DFT results

formula; space group; case; functional; remark; result; experiment
cubic Al4 As3 Sb1; P-43m, No. 215; -; DFT (PBE); -; electron effective mass 0.13 m_e; -
tetragonal Ge1 Hf1 O8 Zr2; I-4, No. 82; -; WC; -; computed band gap E_g 4.1 eV; -
rhombohedral Cu1 Mn1 O3; R-3, No. 148; -; PBE+U; -; net magnetic moment μ 0.4 Bohr magnetons per atom; -
L12 titanium trialuminide; Pm-3m, No. 221; -; PET-MAD-S 1.6 (machine-learned potential); -; "longitudinal sound velocity v_l (polycrystalline) 7.321 km/s; shear sound speed (polycrystalline) 4.395 km/s; Debye temperature from elastic wave velocities 580.4 K"; TiAl3 (I4/mmm): Debye temperature = 681 K (single crystal, 295 K, from elastic constants, ultrasonic velocities)
orthorhombic sodium niobium oxide (NaNbO3); Pna2_1, No. 33; -; RPBE; doubtful: it includes the strain energy of another functional's geometry; relative energy E_rel (reference: Pm-3m structure) 4.42 meV per atom; -
Nb1 Re1 S2 Te2; -; two-dimensional (2D) nanosheet, both in-plane lattice constants changed by +3.6%; DFT (PBEsol); -; "mean nearest-neighbour distance 2.521 Å; out-of-plane distance between the outermost atoms 3.352 Å; smallest first-neighbour distance of sulfur 2.418 Å; distance from sulfur to the furthest atom in its first coordination sphere 2.488 Å"; -
monoclinic Cr1 O2 Pd1; C2/m, No. 12; -1% (001) biaxial strain; DFT (PBEsol); -; "a-axis lattice constant 4.809 Å; unit cell dimension b 2.899 Å; c lattice constant 6.291 Å; density 7.430 g/cm^3; mean nearest-neighbour distance 1.961 Å; smallest first-neighbour distance of oxygen 1.948 Å"; -
rhombohedral B1 Nb1 Si2; R3m, No. 160; -; optB88-vdW; -; "mean density of states in a window of roughly ±0.2 eV centred on E_F 0.401 states/eV per atom; avg. Fermi velocity v_F 5.439 10⁵ m/s"; -
rhombohedral antimony(III) telluride (Sb2Te3); R-3m, No. 166; -1.5% (0001) biaxial strain; DFT-LDA; without LO-TO splitting; maximum zone-center phonon frequency (no LO-TO splitting) 173 cm^-1; unstrained Sb2Te3 (rhombohedral, R-3m): highest zone-centre phonon = 165 cm⁻¹ (Raman spectroscopy)
orthorhombic Al8 Cu3 Ru1; C222, No. 21; -; PET-MAD-S 1.6 (machine-learned potential); -; E_f -0.2 eV/atom; -
YGaAlN3; Imm2; on the lattice of ScGaAlN3; DFT (PBE); -; "mean nearest-neighbour distance 2.037 Å; mean bond length between the Y site and its 6 nearest neighbours 2.249 Å"; -
BaSrRu2O6; Imm2; -; LAK; -; net magnetic moment μ 0.4 Bohr magnetons per atom; -
cuprite-type silver(I) oxide; -; -; rVV10; -; atomic volume 19 A^3/atom; volume = 17.50 Å³/atom (diffraction)
K2NaBiF6; P4/mmm; -; PET-MAD-S 1.6 (machine-learned potential); without LO-TO splitting; maximum zone-center phonon frequency (no LO-TO splitting) 448 cm^-1; -
ScAlO3; R32; +1.2% uniaxial strain along [0001]; PET-OMat-S (machine-learned potential); -; atomic volume 10 A^3/atom; unstrained ScAlO3 (Pnma): volume = 9.30 Å³/atom (283 K, diffraction)
orthorhombic Ge1 Si3 Ti4; Pmmm, No. 47; +2% (010) biaxial strain; PET-OMat-S (machine-learned potential); -; "strain energy per atom 6.067 meV per atom; average of the two in-plane principal stresses (tension taken as positive) 2.760 GPa"; -
tetragonal calcium titanium oxide; I4/mcm, No. 140; -1.2% (001) biaxial strain; r2SCAN meta-GGA; -; computed band gap E_g 2.8 eV; unstrained CaTiO3 (orthorhombic perovskite, Pnma): band gap = 3.5 eV
Sb2 Se1 Te2; -; two-dimensional (2D) nanosheet; DFT (PBEsol); -; conduction band minimum below the vacuum level 4.3 eV; -
Na2CaNI; P4/mmm; +1.5% uniaxial strain along [100]; DFT (PBE); -; "c lattice constant 4.728 Å; density 3.200 g/cm^3; mean nearest-neighbour distance 2.628 Å; smallest first-neighbour distance of iodine 3.421 Å; distance from iodine to the furthest atom in its first coordination sphere 3.529 Å; average lateral strain -0.270 %"; -
KScTi2O6; I-42m; -; DFT (PBE); -; electron effective mass 1.34 m_e; -
orthorhombic perovskite BTO; -; -; DFT-LDA; -; "ε_∞ (isotropic average) 5.626; orientationally averaged refractive index in the long-wavelength limit 2.372"; "refractive index = 2.395 (orthorhombic, at 589 nm, least principal value); BaTiO3 (tetragonal perovskite, P4mm): electronic permittivity = 5.3 (single crystal, ellipsometry)"
tetragonal Ba1 Hf2 O6 Pb1; P4/mmm, No. 123; -; DFT (PBE); -; atomic volume 15 A^3/atom; -
tetragonal Cs1 O2 Y1; P4mm, No. 99; -; DFT-LDA; doubtful; computed band gap E_g 0.4 eV; -
Ti2CS; P63/mmc; -; r2SCAN+rVV10; -; mean density of states in a window of roughly ±0.2 eV centred on E_F 0.236 states/eV per atom; -
tetragonal Nb1 O8 Si2 Y1; I-4, No. 82; +0.75% (100) biaxial strain; DFT (PBE); -; hole conductivity effective mass (directional harmonic mean) 1.488 m_e; -
YScTaNbO8; P2; -2.4% uniaxial strain along [001]; DFT (PBEsol); -; atomic volume 12 A^3/atom; -
GeZr3O8; I4/mmm; -; HSE06 hybrid DFT; doubtful: the step to a band edge, which was taken from another method's bands, may not hold here; computed minimum direct band gap 1.147 eV; -
lead(II) selenide (PbSe); -; two-dimensional (2D) nanosheet; DFT-LDA; -; conduction band minimum below the vacuum level 3.5 eV; -
Mg2TiSiO6; R3; -; DFT (PBE); -; E_f -2.7 eV/atom; -
tetragonal C2 Sc1 Tl1 Zn1; P-4m2, No. 115; -; DFT (PBE); -; E_f 0.7 eV/atom; -
trigonal Al1 Ga2 P3; P3m1, No. 156; -; PBEsol+D3(BJ); -; electron effective mass 0.35 m_e; -
InGa3S4; P3m1; on the lattice of InGa3Se4; r2SCAN+D3(BJ); -; computed band gap E_g 1.1 eV; -